DFT results

## SnZrHf2O8 in P1, #1, +2.4% uniaxial strain parallel to [001]
DFT-PBEsol results
cell length a: 5.054 angstrom
unit-cell parameter b: 5.106 angstrom
c-axis lattice parameter: 5.493 angstrom
D_calc: 8.211 g/cm³
average nearest-neighbor distance ⟨dNN⟩: 2.039 angstrom
min. Zr–1NN distance: 2.039 angstrom

## Mn3TiP4O16 in Pm, #6
PBE+U results
cell length a: 4.976 angstrom
unit-cell parameter b: 6.045 angstrom
c-axis lattice parameter: 9.973 angstrom
lattice parameter β (conventional cell): 90.00 degrees

## Sn2NiCu4Ag in R3m, #160, at a pressure of 8 GPa
DFT-PBEsol results
cell length a: 4.252 angstrom
c-axis lattice parameter: 20.91 angstrom
D_calc: 10.02 g/cm³
average nearest-neighbor distance ⟨dNN⟩: 2.531 angstrom
min. Ni–1NN distance: 2.451 angstrom
d_max from Ni to its first coordination shell: 2.598 angstrom

## ReMo2WS8 in Imm2, #44
PBE+D3(BJ) results
cell length a: 3.140 angstrom
unit-cell parameter b: 24.11 angstrom
c-axis lattice parameter: 5.445 angstrom
D_calc: 6.595 g/cm³
average nearest-neighbor distance ⟨dNN⟩: 2.395 angstrom
min. Mo–1NN distance: 2.398 angstrom

## fct PtFe, (001)-plane biaxial strain: +1.6%
DFT-PBE results
cell length a: 2.767 angstrom
c-axis lattice parameter: 3.709 angstrom
D_calc: 14.67 g/cm³
average nearest-neighbor distance ⟨dNN⟩: 2.696 angstrom
min. Fe–1NN distance: 2.696 angstrom
d_max from Fe to its first coordination shell: 2.767 angstrom
lab value: unstrained PtFe (P4/mmm): a = 2.722, c = 3.7 Å (diffraction); unstrained PtFe (tetraferroplatinum, P4/mmm): density 15.07 g/cm³

## PbSn2Si5 in Cmm2, #35, (001)-plane biaxial strain: -2%
DFT-r2SCAN results
cell length a: 8.082 angstrom
unit-cell parameter b: 8.198 angstrom
c-axis lattice parameter: 6.029 angstrom
D_calc: 4.864 g/cm³
average nearest-neighbor distance ⟨dNN⟩: 2.468 angstrom
min. Pb–1NN distance: 2.598 angstrom

## TiO2 in P3121
DFT-r2SCAN results
cell length a: 5.710 angstrom
c-axis lattice parameter: 6.273 angstrom
D_calc: 2.246 g/cm³
average nearest-neighbor distance ⟨dNN⟩: 1.808 angstrom
min. Ti–1NN distance: 1.808 angstrom
d_max from Ti to its first coordination shell: 1.808 angstrom
lab value: TiO2 (rutile, P42/mnm): density 4.24 g/cm³ (specific gravity)

## Ta3W2 in Fmmm, #69, -2% uniaxial strain parallel to [100]
DFT-r2SCAN results
cell length a: 3.160 angstrom
unit-cell parameter b: 4.661 angstrom
c-axis lattice parameter: 23.04 angstrom
D_calc: 17.82 g/cm³
average nearest-neighbor distance ⟨dNN⟩: 2.744 angstrom
min. W–1NN distance: 2.682 angstrom